Simulation summary

ordered AlTeCl₀.₅I₀.₅ in P1 by HSE06+D3 → volume per atom 36.5 Å³/atom
Bi1 Ga1 O3 in P2₁/c by SevenNet-0 (machine-learned potential) → minimum optical phonon frequency ω_min at the Γ point (imaginary modes negative) 43.44 1/cm
Ti2MoPd in P4/mmm, Re substituting for Mo, 1 in 8 by r²SCAN → a 3.163 Å, unit-cell edge length c 6.231 Å, doped-site bond distance d_avg, averaged over the 8 nearest neighbours 2.676 Å, relative change in volume per atom -0.306 %
Al6 Cu1 Ni1 Ti4 in P-3m1 by GGA-PBEsol → mass per unit volume 4.472 g/cm3, ⟨dNN⟩ 2.563 Å, a 5.114 Å, unit-cell edge length c 7.798 Å, average bond length from Ni to its 6 closest atoms 2.431 Å, average bond length from Cu to its 6 closest atoms 2.482 Å
α-dimagnesium tricarbide(100) surface, t_film = 13.2 Å by PBEsol+D3(BJ) → EA 3.58 eV
CsMnCl3 in Pm-3m, Bi substituting for Mn, 1 in 8 by LDA → total spin magnetic moment of the cell 4 μB, largest local spin magnetic moment μ_spin 4.477 μB
pyrite-type ruthenium oxide, lutetium incorporated on the ruthenium sublattice, 1 in every 8 substituted by r²SCAN+D3(BJ) → density of states within about 0.4 eV of the Fermi energy 0.559 states/eV per atom
Ag4SiGeS6 in Cm by GGA-PBEsol → enthalpy of formation -0.31 eV atom⁻¹
ordered CdS₀.₂Se₀.₈ in Cm, aluminum incorporated on the cadmium sublattice (site 1 of 5), 1 in every 15 substituted by HSE → calculated largest Eg near the Fermi energy 1.501 eV, calculated energy separation between the highest filled and lowest empty states 0.000 eV
Au1 Bi1 O1 S1 in Cmme, silicon incorporated on the bismuth sublattice, 1 in every 8 substituted by MACE-MPA-0 (machine-learned potential) → energy of substitution -1.03 eV
La1 P1 S1 in Pnma, silicon incorporated on the phosphorus sublattice, with 6.25% silicon by r²SCAN+D3(BJ)-ATM → total spin magnetic moment of the cell 1 μB, largest local spin magnetic moment μ_spin 0.164 μB
BaMg6Ag2 in P4/mmm, neutral Mg-on-Ag antisite, 36-atom cell, from the pure elements by mBEEF (remark: doubtful: it includes the strain energy of another functional's geometry) → defect formation enthalpy ΔHf 0.76 eV
ordered NiTe₀.₅Se₁.₅, 2D sheet by HSE03 → density of states within about 0.4 eV of the Fermi energy 0.309 states/eV per atom
ordered Cd₀.₅Hg₀.₅Se₀.₅Te₀.₅ in P3m1, neutral cadmium antisite on the mercury site (next to 4 Te), 48-atom supercell, referenced to the pure elements by r²SCAN → defect formation enthalpy ΔHf -0.74 eV
Ag1 Ga1 Mg2 Se4(100) surface in I-42m, t_film = 8.9 Å by r²SCAN → EA 4.57 eV
Mo1 Ni3 in Pm-3n, neutral molybdenum antisite on the nickel site, 32-atom simulation cell by HSE → calculated energy separation between the highest filled and lowest empty states 0.000 eV
Co2 Ga3 La3(010) surface in C2/m, t_film = 8.7 Å by HSE → calculated VBM–CBM gap 0.00 eV
AgSbTe₂ (silver antimony ditelluride) in P-3m1, neutral missing silver atom (site 1 of 2), 36-atom simulation cell by r²SCAN+SOC → density of states within about 0.4 eV of the Fermi energy 0.495 states/eV per atom
Hf3TaS4Se4 in Cm, neutral Se vacancy (site 1 of 4), 24-atom cell by r²SCAN+D3(BJ) → density of states within about 0.4 eV of the Fermi energy 0.347 states/eV per atom
MoP₂ (molybdenum diphosphide) in Cmc2₁, (100) surface, t_film = 9.4 Å by GGA-PBEsol → surface energy 2.55 J m⁻²
SrLa2 in I4/mmm, (110) surface, 13.2 Å film by r²SCAN → work function 2.64 eV
Pt1 Se5 Ta1 in Cmcm by r²SCAN+D3(BJ) → volume per atom 22.5 Å³/atom
Ag1 La2 Sc1(110) surface in P4mm, t_film = 10.0 Å by HSE → work function 2.89 eV
Mn3 Rb2 Se4 in Ibam, neutral native rubidium interstitial, 36-atom simulation cell by HSE (remark: not the ground state) → calculated largest Eg near the Fermi energy 1.486 eV, calculated energy separation between the highest filled and lowest empty states 0.544 eV, total spin magnetic moment of the cell 59 μB, largest local spin magnetic moment μ_spin 4.553 μB
NiNbO4 in I41md, neutral O vacancy (next to 1 Nb and 2 Ni), 36-atom cell by HSE → total spin magnetic moment of the cell 8 μB
1T-palladium diselenide, 2D sheet, 4-layer stack by LDA → work function 5.38 eV [lab value: PdSe2 (puckered pentagonal layered, Pbca): work function = 4.88 eV (film, 20 layers, Kelvin probe force microscopy)]
Cd1 Cs1 Li1 Te2(100) surface in I-4m2, t_film = 6.9 Å by GGA-PBEsol → EA 2.98 eV
BaLaNi2As2 in P-3m1, (11-20) surface, 6.2 Å film by GGA-PBEsol → work function 3.39 eV
Ni6In2N in Fm-3m, Ge substituting for In, 1 in 8 by PBEsol+DMFT → highest long-lived on-site d-electron moment in the paramagnetic (PM) phase 0.071 μB, largest instantaneous d-shell magnetic moment 1.028 μB
In6 Pd5 in C2/m by r²SCAN → a 7.999 Å, lattice parameter b 13.61 Å, unit-cell edge length c 4.573 Å
Sr₂SnO₄ (distrontium stannate) in P4₂/ncm, arsenic incorporated on the oxygen sublattice (site 3 of 3), 1 in every 16 substituted by PBEsol+D3(BJ) (remark: doubtful: it includes the strain energy of another functional's geometry) → energy of substitution 6.06 eV
Ru4NiPt3Al8 in I4/mmm by r²SCAN-L → calculated VBM–CBM gap 0.00 eV